MnPd2Au2 in #12
functional: DFT-r2SCAN
net spin moment: 0.00 μ_B/atom

AgMnTe4 in C2/m
functional: r2SCAN+rVV10
free-carrier plasma frequency: 3.64 eV
root mean square (RMS) electron velocity on the Fermi surface: 6.07 ×10⁵ m/s
ρ_0 × λ: 24.6 ×10⁻¹⁶ Ω m²
minimum plasma frequency: 2.63 eV
largest intraband plasma frequency: 4.38 eV
resistivity–mean free path product along the best axis: 17.4 ×10⁻¹⁶ Ω m²

Y2Rh3Ir2B4 in #69
functional: DFT-r2SCAN
bulk resistivity times mean free path along the axis where the product is largest: 31.4 ×10⁻¹⁶ Ω m²

Zr2FeCo in #123
functional: DFT-r2SCAN
zirconium 4d density of states at the Fermi energy per eV per zirconium atom: 0.41
iron 3d density of states at the Fermi energy per eV per iron atom: 0.45
cobalt 3d density of states at the Fermi energy per eV per cobalt atom: 0.22

LaCu2SnSb in #129
functional: DFT-r2SCAN
D(E_F): 0.10 per eV per atom

Sc2Hf3N4 in P-3m1
functional: DFT-r2SCAN
D(E_F): 0.34 per eV per atom

NbPd3Pt4 in I4/mmm
functional: DFT-r2SCAN
D(E_F): 0.69 per eV per atom

AgMn2InTe4 in #121
functional: DFT-r2SCAN
mean local plus induced spin moment per Mn atom: 4.87 Bohr magnetons

Nb2Fe3Ni in #194
functional: DFT-r2SCAN
maximum spin moment within an atomic sphere: 2.40 Bohr magnetons

monoclinic Cu3SbS3
functional: DFT-r2SCAN
V/N: 19.0 Å3/atom
experiment: Cu3SbS3 (I-43m): volume 19.51 Å³/atom (diffraction)

BaLa3Mg4 in #47
functional: DFT-r2SCAN
electric field gradient V_zz at Ba: 5.51 ×10²¹ V/m²
barium electric field gradient (EFG) asymmetry parameter: 0.16
magnitude of the Ba quadrupole coupling constant: 31.4 MHz
maximum barium nuclear quadrupole resonance (NQR) frequency: 15.8 MHz

Nb6VGa in Pm-3
functional: DFT-r2SCAN
remark: metallic, and in good metals electrons carry most of the heat
Pugh's ratio B/G: 2.45
longitudinal sound velocity: 5.70 km s⁻¹
shear wave velocity: 2.93 km s⁻¹
average acoustic velocity: 3.28 km s⁻¹
Debye temperature (Θ_D): 378 K
amorphous limit of the lattice thermal conductivity: 0.96 W m⁻¹ K⁻¹